{"compound": "Si4N4Cl3Br", "system": "nanosheet", "method": "DFT (PBEsol)", "mean nearest-neighbour distance [angstrom]": 1.999, "out-of-plane distance between the outermost atoms [angstrom]": 5.098, "lattice parameter a [angstrom]": 6.053, "unit cell dimension b [angstrom]": 7.236, "⟨d⟩ from the Si site to its 4 NNs [angstrom]": 1.866}
{"compound": "LiCdPO4", "space_group": "Pnma", "system": "-0.75% uniaxial strain along [100]", "measured": "unstrained LiCdPO4 (Pna21): volume = 11.54 Å³/atom (diffraction)", "method": "DFT (PBEsol)", "volume per atom [A^3/atom]": 11.5}